Compound & Symmetry & Method & Cell volume per atom [Å³/atom] & experiment \\
\hline
tetragonal TiRh & - & rVV10 & 15.2 & volume 14.95 Å³/atom (diffraction) \\
skutterudite CeRu4P12 & - & AM05 & 15.0 & - \\
Cr & Im-3m & PBE & 11.8 & volume 11.99 Å³/atom (diffraction) \\
magnesium metasilicate ilmenite & - & r2SCANh & 8.7 & volume 8.75 Å³/atom (diffraction) \\
KYbSiS$_4$ & P2$_1$ & r2SCAN0 & 24.3 & volume 24.10 Å³/atom (298 K, diffraction) \\
half-Heusler YNiSb & - & RPBE & 22.1 & volume 20.96 Å³/atom (diffraction) \\
MnP-type cobalt monophosphide & - & vdW-DF3-opt2 & 11.3 & volume 11.66 Å³/atom (diffraction) \\
TaMn$_2$ & P6$_3$/mmc & r2SCAN+rVV10 & 14.0 & volume 13.26 Å³/atom (diffraction) \\
alpha-tungsten monoboride & - & vdW-DF-cx & 10.3 & volume 10.27 Å³/atom (diffraction) \\
Ta5Ge3 & I4/mcm & PET-MAD (a learned potential that was trained on r2SCAN), at its own relaxed structure and not DFT's & 16.5 & - \\
rhombohedral bismuth iron oxide & - & r2SCANh & 12.4 & volume 12.36 Å³/atom (296 K, diffraction) \\
D023 ZrAl3 & I4/mmm & RPBE & 17.8 & volume 17.28 Å³/atom (diffraction) \\